DFT results

compound; symmetry; case; functional; remark; result; observed
ullmannite-type IrSbSe; P2_13, cubic; -; HSE06 with spin-orbit coupling where it matters, over all directions; -; CBM effective mass 1.57 mₑ; -
Cu2Al; Cmcm; -; r2SCAN; -; enthalpy of formation -0.2 eV/atom; Cu2Al (phase not stated): formation enthalpy -16.5 kcal/mol (298 K)
Zr2Be2Zn; Cmmm, orthorhombic; -; r2SCAN; -; phonon-limited electrical resistivity at room temperature in the lowest-resistivity direction 26.43 μΩ-cm; -
Hf2Hg; I4/mmm, tetragonal; (103) surface plane; r2SCAN; -; surface formation energy 1.7 J/m2; -
CaCd2ZnSe4; I-4, tetragonal; (101) surface plane; r2SCAN+rVV10; -; surface formation energy 0.6 J/m2; -
BaSrZrNbO6; F-43m, cubic; -; r2SCAN; -; "rms electron velocity at the Fermi level 5.29 10⁵ m/s; plasma energy along the a direction 3.46 eV; plasma frequency along the b axis 3.46 eV; c-axis plasma energy ħω_p 3.46 eV"; -
LiPmTe2; R-3m; -; HSE06; -; enthalpy of formation -1.5 eV/atom; -
Sb2Se3; R-3m, rhombohedral; -; HSE06+D3; -; calculated electronic band gap 0.0 eV; Sb2Se3 (Pnma): band gap 1.2 eV (300 K)
SrTi(BO3)2; R-3; -; HSE06; -; enthalpy of formation -2.9 eV/atom; -
Hf2MoIr; Fm-3m, cubic; (331) surface plane; r2SCAN; -; vacuum work function 4.0 eV; -
GePN3; P2_1, monoclinic; temperature: 900; r2SCAN; -; κ_ph ∥ c (900 K, BTE, r2SCAN) 13.89 W/m·K; -
MgAlON; Pca2_1, orthorhombic; -; Boltzmann equation in r2SCAN; -; "relative coherence contribution to the lattice thermal conductivity at room temperature (BTE, r2SCAN) 0.63 %; ratio of largest to smallest principal lattice thermal conductivity at room temperature from the phonon Boltzmann equation at the r²SCAN level 1.33; lowest directional κ_L at room temperature (r2SCAN, phonon BTE) 57.76 W/m·K; mean phonon Γ/ω (r2SCAN, 300 K) 0.3 %; orientation-averaged phonon thermal conductivity at room temperature from r²SCAN Boltzmann transport calculations 69.05 W/m·K"; -
Ag2HgSiSe2S2; C2, monoclinic; -; an optimally tuned hybrid (PBE-based, with a spin-orbit correction); -; calculated difference between the minimum direct gap and the fundamental gap with the optimally tuned hybrid functional 0.13 eV; -
Al4TiO8; C2/m; element: O, site: O4; the Bethe-Salpeter equation for an X-ray absorption spectrum (on r2SCAN's bands); at one of O's 4 sites; BSE-calculated cross-section σ at the first peak of the oxygen K-edge NEXAFS spectrum 1.26 Mb; -
petzite Ag3AuTe2; -; (110) surface plane; r2SCAN+rVV10; may be polar; surface formation energy 0.5 J/m2; -
BaCuTeF; P4/nmm; -; HSE06; -; calculated smallest direct gap 1.89 eV; band gap 2.3 eV
SrIn2S4; Fddd, orthorhombic; (011) surface plane; r2SCAN; -; surface formation energy 0.4 J/m2; -
LiBa2Cu; P63/mmc; -; vdW-DF3-opt2; -; enthalpy of formation 0.0 eV/atom; -
Li2Cd5O5; Amm2, orthorhombic; -; HSE06; -; calculated electronic band gap 0.0 eV; -
Sc2Ti2O7; Fd-3m, cubic; (100) surface plane; r2SCAN; perhaps lowered by a distortion; surface formation energy 1.2 J/m2; -
VS2I2; P-1, triclinic; -; r2SCAN+rVV10; -; "maximum atomic magnetic moment μ_max 1.06 μ_B; magnetisation μ_0M 0.00 T; FM stabilisation energy against the most favourable competing order -91 meV per magnetic atom"; -
MAX-phase Mo2GaC; -; -; isotropic Eliashberg theory in r2SCAN; -; T_c (isotropic Migdal–Eliashberg) 9.8 K; superconducting temperature 4 K (MAX phase)
Hf2ZrC3; P-3m1; -; r2SCAN; -; phonon-limited resistivity at room temperature along the most conductive direction (r2SCAN) 14.41 μΩ-cm; -
MnPtAl; P6_3/mmc, hexagonal; -; r2SCAN, with independent particles; -; "Im(ñ) of the film at 365 nm 2.28; n_film(365 nm) 2.11"; -
ordered MgSe0.2S0.8; C2/m, monoclinic; -; r2SCAN; -; calculated electronic band gap 3.1 eV; -
CaNiGe2O6; C2/c; -; Boltzmann equation in the hybrid HSE06; without scattering by spins; "ratio of maximum to minimum directional lattice thermal conductivity at room temperature from the Boltzmann transport equation with HSE06 1.70; smallest eigenvalue of κ_lat (HSE06, phonon BTE, T = 300 K) 3.80 W/m·K; HSE06 lattice thermal conductivity κ_lat at room temperature, averaged over x, y and z 4.9 W/m·K"; -
In2Zr3Te6; C2/m, monoclinic; element: In; r2SCAN, harmonic; -; "minimum optical phonon frequency at q = 0 (r2SCAN, imaginary given as negative) 45 cm⁻¹; r2SCAN frequency of the highest-lying Γ phonon before the LO-TO correction 222 cm⁻¹; lowest r2SCAN phonon frequency at zone-boundary points q = G/2 (negative if imaginary) 28 cm⁻¹; r²SCAN minimum phonon frequency (negative if imaginary, otherwise set to 0) 0 cm⁻¹; highest r2SCAN phonon frequency 226 cm⁻¹; centre of gravity of the r²SCAN vibrational density of states 99 cm⁻¹"; -
ScZr3N4; R-3m, rhombohedral; -; G₀W₀@r2SCAN; -; "G0W0 electron lifetime at 2 eV 6.5 fs; G0W0 electron inelastic scattering length at 2 eV 5.3 nm; G0W0 electron inelastic scattering length at 5 eV 1.1 nm; τ_h at 2 eV (G₀W₀) 6.2 fs; hot-hole inelastic mean free path λ_h at 2 eV from one-shot GW 4.8 nm"; -
Sr3Ag6Sn5; Immm, orthorhombic; -; r2SCAN+rVV10; -; net spin moment 0.0 μB per atom; -
rock-salt YS; Fm-3m, cubic; -; r2SCAN; -; "r2SCAN resistivity of a square wire of width 8 nm at room temperature, including any spin-orbit correction 32.3 μΩ-cm; Drude relaxation time at room temperature (r2SCAN, with any spin-orbit correction) 4.4 fs; electrical resistivity due to phonon scattering at 77 K in the Ziman approximation, using r2SCAN with any correction for spin-orbit interaction 4.20 μΩ-cm; plasma frequency (r2SCAN, with any SOC correction) 6.89 eV; relative increase in electron-phonon resistivity with temperature at room temperature in r²SCAN (spin-orbit correction included, if any) 0.356 % per K; resistivity along the most resistive direction divided by that along the least resistive (r²SCAN, any spin-orbit correction included) 1.00"; -
V5InC2; Immm, orthorhombic; (011) surface plane; r2SCAN; -; vacuum work function 3.9 eV; -
Sc2V3O8; C2/m, monoclinic; -; r2SCAN; -; enthalpy of formation -3.1 eV/atom; -